Computed values

HSE predicts that K3Nb(O2)4 (I-42m) has a computed direct band gap of 4.79 eV.

a Pourbaix diagram (r2SCAN, with tabulated energies of ions and oxides) predicts that monoclinic Ga2O3 (pH: 7) has a ΔG_pbx (pH 7, 1.23 V) of 0.00 eV atom⁻¹, a fraction of non-O, non-H atoms dissolved or released as gas at pH 7 and 1.23 V of 0.00 % and a PBR based on oxygen-containing solid products (pH 7, 1.23 V) of 0.0.